Computed values

DFT-LDA gives Li₂BiCl₅ in I4/m, No. 87 a mean distance to the nearest neighbour of 2.393 Å, a lattice constant c of 5.470 Å and a mean distance from the Cl site to its 2 nearest neighbours of 2.376 Å. HSE06@PBE predicts that Sn₂GeSiO₈ in Pmmm, No. 47 (+1.6% uniaxial strain along [100]) has a calculated smallest direct gap of 2.584 eV. In experiments on unstrained CdO (Fm-3m), the volume is 12.94 Å³/atom (diffraction). DFT (PBE) predicts that CdO in Fm-3m (+0.8% uniaxial strain along [110]) has a volume of 13.7 Å³/atom. DFT (PBE) predicts that Ti₃Ir₃GeSi₂ in P-62m, No. 189 has a density of states within about 0.2 eV of the Fermi level of 0.704 states/eV per atom. MACE-MPA-0 (machine-learned potential) gives Ge3Si2C in P3m1 (-0.5% biaxial strain in the (0001) plane) a volume of 18.3 Å³/atom. PET-OMAD-S (machine-learned potential) predicts that Hf2N2S in P63/mmc has a bulk modulus of 175 GPa. HSE06@PBE gives Rb₂N₂O₃Se₂S in Pm, No. 6 (+0.8% biaxial strain in the (001) plane) a calculated smallest direct gap of 2.139 eV. PET-OMat-S (machine-learned potential) predicts that CdCuO2 in Pmc21 (remark: doubtful: it relaxed to a cell whose proportions differ from the given one's by over 8%) has a bulk modulus of 77 GPa. PBE+U predicts that NaFe₅Ta₄O₁₈ in Cm, No. 8 has a lattice constant a of 5.043 Å, a lattice constant b of 23.03 Å, a lattice constant c of 5.413 Å and a β of the conventional cell of 90.40 °. DFT (PBE) gives omega-Ti a resistivity times mean free path, ρλ (in the basal plane) of 15.74 10⁻¹⁶ Ω m² and a resistivity times mean free path, ρλ (along c) of 17.79 10⁻¹⁶ Ω m². DFT (PBE) gives HfVSe₄ in P2/m, No. 10 (at 4 GPa) a density of states within about 0.2 eV of the Fermi level of 0.412 states/eV per atom, a spin polarisation near the Fermi level of 61.68 % and a largest spin moment on one atom of 1.469 μB. DFT (PBEsol) gives AlTaO₄ in Cmc2₁, No. 36 (-1.5% biaxial strain in the (001) plane) a longest distance from Ta to its first shell of neighbours of 2.024 Å and a strain normal to the (001) plane of 1.926 %.